Computed values

| crystal | space group | case | observed | functional | result |
|---|---|---|---|---|---|
| moissanite-6H (carborundum) | - | (0001)-plane biaxial strain: +1.5% | unstrained SiC (6-layer polytype, P63mc): volume = 10.36 Å³/atom (diffraction) | PET-OMAD-S+D3(BJ) (machine-learned potential) | mean atomic volume 10.4 Å3/atom |
| IrRhCo2 | Cm | +2% uniaxial strain along [010] | - | optB86b-vdW | DOS near EF (about ±0.2 eV) 1.455 states/eV per atom; ⟨vF⟩ 3.071 10⁵ m/s; near-EF spin polarization -8.49 %; largest atomic spin magnetic moment 1.144 μ_B |